| Crystal | Space group | Case | Functional | Remark | Result | experiment |
|---|---|---|---|---|---|---|
| InAl4Sb4P | Cm | - | SevenNet-l3i5 (machine-learned potential) | - | heat of formation -0.21 eV atom⁻¹ | - |
| rhombohedral LaAlO3 | R-3c | +0.8% uniaxial strain along [0001] | PET-OMAD-S (machine-learned potential) | - | average volume per atom 11.0 Å³ per atom | unstrained LaAlO3 (R-3c): volume = 11.05 Å³/atom (diffraction) |
| KLuSe2 | P-3m1, no. 164 | - | HSE06 | - | calculated E_g 2.95 eV | - |
| BaAuSn3 | I4mm, no. 107 | - | r2SCAN+SOC | - | density of states within about 0.4 eV of the Fermi energy 0.269 states/eV per atom | - |
| Mg5S3Te2 | I-4m2, no. 119 | - | r2SCANh | - | calculated min. direct gap 3.153 eV | - |
| W2S5O | C2/m | - | r2SCAN | - | frequency of the highest optical mode at Γ in the computed cell 703.1 1/cm | - |
| AgAuN4Te2 | P-1, no. 2 | - | r2SCAN+D3(BJ) | - | lowest zone-centre optic mode frequency (negative when imaginary) 37.42 1/cm | - |
| B2NP | I-42d, no. 122 | - | LAK | doubtful: it includes the strain energy of another functional's geometry | heat of formation -0.43 eV atom⁻¹ | - |
| Cu8Ga | I4/mmm, no. 139 | - | PET-OMat-S (machine-learned potential) | - | lowest zone-centre optic mode frequency (negative when imaginary) 133.9 1/cm | - |
| tetragonal strontium titanate | - | - | PBEsol | - | average volume per atom 11.8 Å³ per atom | volume = 11.84 Å³/atom (diffraction) |
| HfGa2Al | I4/mmm | - | PBEsol | - | C13 59.06 GPa; C33 205.9 GPa; C44 85.16 GPa; orientationally averaged unscreened plasma frequency 5.143 eV; intraband plasma frequency ω_p (E ∥ ab) 5.233 eV; free-carrier plasma energy in the c direction 4.957 eV | - |
| ZrVC | Cmmm, no. 65 | - | PET-MAD-S 1.6 (machine-learned potential) | - | heat of formation -0.60 eV atom⁻¹ | - |
| K2BiF6 | P-3m1, no. 164 | - | r2SCAN | - | calculated E_g 0.00 eV | - |
| PbMg2ZnSe4 | Pm, no. 6 | - | B1WC | - | calculated min. direct gap 2.386 eV | - |
| SrBi2SnO6 | R3 | - | LDA | - | ⟨ε_∞⟩ 5.614; orientationally averaged refractive index in the long-wavelength limit 2.369; refractive index difference n_e − n_o -0.087 | - |
| TaTi3Si4 | Pm, no. 6 | - | HSEsol | - | calculated E_g 0.00 eV | - |
| beryllium telluride (BeTe) | P4_2/mnm, no. 136 | under 1 GPa pressure | HSE06 | - | average volume per atom 23.0 Å³ per atom | - |
| Ag2GaScS4 | I-4, no. 82 | - | HSE06 | - | calculated E_g 2.98 eV | - |
| Sc4BSe3 | Cmmm, no. 65 | - | MACE-MPA-0 (machine-learned potential) | without LO-TO splitting | ω_max(Γ) 470 1/cm | - |
| ZrNbW4 | F-43m, no. 216 | - | r2SCAN | - | ρ(300 K) 14.2 μΩ cm | - |
| spinel MgAl2Se4 | - | - | HSE06 | - | calculated E_g 2.58 eV | - |
| LaCuAl6 | P4/mmm, no. 123 | - | LAK | - | heat of formation -0.32 eV atom⁻¹ | - |
| HfSn2Se6 | R-3, no. 148 | - | rVV10 | - | average volume per atom 26.9 Å³ per atom | - |
| Mg4LiAg2 | R-3m, no. 166 | - | rev-vdW-DF2 | - | density of states within about 0.2 eV of the Fermi energy 0.384 states/eV per atom | - |